Formula; Symmetry; measured; Functional; Result
AlTaO4; Cmc21; AlTaO4 (alumotantite, Pbcn): density = 7.47 g/cm³; GGA-PBEsol; "mass density 6.351 g/cm^3; mean nearest-neighbour distance 1.838 Å; a 3.618 Å; length of lattice vector b 15.93 Å; unit-cell edge length c 4.933 Å; ⟨d⟩ from the Al site to its 7 NNs 2.215 Å"
PdCo; P-6m2; -; GGA-PBE; "mass density 10.26 g/cm^3; mean nearest-neighbour distance 2.636 Å; a 2.694 Å; unit-cell edge length c 4.257 Å; ⟨d⟩ from the Pd site to its 12 NNs 2.665 Å"
ZnSi2O5; Cmcm; -; GGA-PBEsol; "mass density 4.362 g/cm^3; mean nearest-neighbour distance 1.739 Å; a 3.179 Å; length of lattice vector b 9.922 Å; unit-cell edge length c 9.730 Å; ⟨d⟩ from the Si site to its 6 NNs 1.876 Å"
RbSrI3; Pnma; -; GGA-PBEsol; "mass density 4.258 g/cm^3; mean nearest-neighbour distance 3.318 Å; a 9.956 Å; length of lattice vector b 4.821 Å; unit-cell edge length c 18.00 Å; ⟨d⟩ from the Sr site to its 6 NNs 3.262 Å"
Sn2CuPd3; Immm; -; r²SCAN; "mass density 10.06 g/cm^3; mean nearest-neighbour distance 2.680 Å; a 3.558 Å; length of lattice vector b 4.219 Å; unit-cell edge length c 13.64 Å; avg. 1NN shell distance (Pd site) 2.775 Å"
zhangpeishanite (BaFCl); -; density = 4.51 g/cm³ (tetragonal, 291 K), a = 4.394, c = 7.225 Å (diffraction); GGA-PBE; "mass density 4.440 g/cm^3; mean nearest-neighbour distance 2.861 Å; a 4.427 Å; unit-cell edge length c 7.320 Å; ⟨d⟩ from the Cl site to its 9 NNs 3.345 Å"
AlGaN2; P4/mmm; -; GGA-PBEsol; "mass density 5.834 g/cm^3; mean nearest-neighbour distance 2.070 Å; a 2.927 Å; unit-cell edge length c 4.143 Å; ⟨d⟩ from the Ga site to its 6 NNs 2.070 Å"
In2GaAlS6; P-6m2; -; GGA-PBE; "mass density 4.016 g/cm^3; mean nearest-neighbour distance 2.461 Å; a 3.997 Å; unit-cell edge length c 15.50 Å; avg. 1NN shell distance (S site) 2.497 Å"
CoTi3Si3Ge; Pm; -; GGA-PBE; "mass density 5.146 g/cm^3; mean nearest-neighbour distance 2.464 Å; a 4.959 Å; length of lattice vector b 3.683 Å; unit-cell edge length c 6.772 Å; lattice angle β of the conventional cell 110.3 deg"
Cd5Se4Te; I-4m2; -; r²SCAN; "mass density 5.546 g/cm^3; mean nearest-neighbour distance 2.681 Å; a 4.410 Å; unit-cell edge length c 30.96 Å; ⟨d⟩ from the Cd site to its 4 NNs 2.695 Å"
SnAlS2F; P4/mmm; -; GGA-PBEsol; "mass density 4.544 g/cm^3; mean nearest-neighbour distance 2.293 Å; a 4.752 Å; unit-cell edge length c 3.703 Å; ⟨d⟩ from the Sn site to its 22 NNs 3.438 Å"
WMoS4; P-6m2; -; rev-vdW-DF2; "mass density 6.296 g/cm^3; mean nearest-neighbour distance 2.413 Å; a 3.170 Å; unit-cell edge length c 12.37 Å; ⟨d⟩ from the S site to its 3 NNs 2.413 Å"
alpha-Ga2O3; -; density = 6.4 g/cm³ (α), a = 4.98, c = 13.43 Å (α); GGA-PBEsol; "mass density 6.394 g/cm^3; mean nearest-neighbour distance 1.932 Å; a 5.006 Å; unit-cell edge length c 13.46 Å; ⟨d⟩ from the Ga site to its 6 NNs 2.006 Å"
cinnabar-type HgSe; -; HgSe (tiemannite, F-43m): density = 8.266 g/cm³; PBE+D3(BJ); "mass density 8.959 g/cm^3; mean nearest-neighbour distance 2.552 Å; a 4.286 Å; unit-cell edge length c 9.770 Å; ⟨d⟩ from the Se site to its 2 NNs 2.552 Å"
In4C2Ge; R3m; -; rev-vdW-DF2; "mass density 6.331 g/cm^3; mean nearest-neighbour distance 2.439 Å; a 3.579 Å; unit-cell edge length c 39.43 Å; avg. 1NN shell distance (In site) 2.372 Å"
Mg3GeO4; Cm; -; rev-vdW-DF2; "mass density 4.005 g/cm^3; mean nearest-neighbour distance 2.019 Å; a 4.284 Å; length of lattice vector b 4.220 Å; unit-cell edge length c 9.798 Å; lattice angle β of the conventional cell 101.2 deg"